{"formula": "Al1 C3 Zr3", "sg": "P6_3/mmc", "xc": "PBEsol", "ΔEf [eV per atom]": -0.7}
{"formula": "Cd3 La1 Pd2", "sg": "P6/mmm", "xc": "PBEsol", "cell volume per atom [Å³ per atom]": 21}
{"formula": "Cr1 O4 V1", "sg": "C2/m", "measured": "Cr1 O4 V1 (Cmcm): highest zone-centre phonon = 930 cm⁻¹ (powder, Raman spectroscopy)", "xc": "r2SCAN+U", "remark": "without LO-TO splitting", "ω_max(Γ) [cm⁻¹]": 914}
{"formula": "B4 Mo1 Ti1", "sg": "Immm", "xc": "r2SCAN", "net spin moment [μB per atom]": 0.0}
{"formula": "Zn(OH)2·H2O", "sg": "P1", "xc": "r2SCAN", "ρ [g/cc]": 2.55, "energy above the lowest-energy combination of other phases [meV atom⁻¹]": 33}
{"formula": "C4 Sc1 Ta3", "sg": "Pm-3m", "xc": "r2SCAN, for the best-conducting or the mean polarisation", "remark": "above a zero of ε1 at 1.89 eV that is too damped to count", "ħω_p of the lowest plasmon (most conductive polarisation or polarisation average) [eV]": 22.83}
{"formula": "F4 Fe1", "sg": "Fdd2", "case": "gap: HSE06, wavelength: 193, thickness: 500", "xc": "r2SCAN+U", "theoretical Kane parameter Ep for the transition across the lowest direct bandgap [eV]": 0.02}
{"formula": "Er3 Li8 Na3 O10", "sg": "C2/c", "xc": "HSE06", "remark": "4f levels left out", "theoretical bandgap [eV]": 6.4}
{"formula": "KNaLaAg(BO3)2", "sg": "P21/c", "xc": "HSE06", "theoretical bandgap [eV]": 4.4}
{"formula": "Cs2 Sn1 Te4 Zn1", "sg": "C2/c", "xc": "Slack's formula on r2SCAN+rVV10's elastic constants", "lattice thermal conductivity estimated with the Slack equation at 300 K [W/(m·K)]": 0.1}
{"formula": "AlB2-type NbB2", "sg": "P6/mmm", "measured": "formation enthalpy = -219 kJ/mol, or -0.7566 eV/atom (298 K, calorimetry)", "xc": "r2SCAN", "ΔEf [eV per atom]": -0.8}
{"formula": "Co1 Ge6 Na9 O18", "sg": "R3c", "xc": "r2SCAN+rVV10", "cell volume per atom [Å³ per atom]": 12}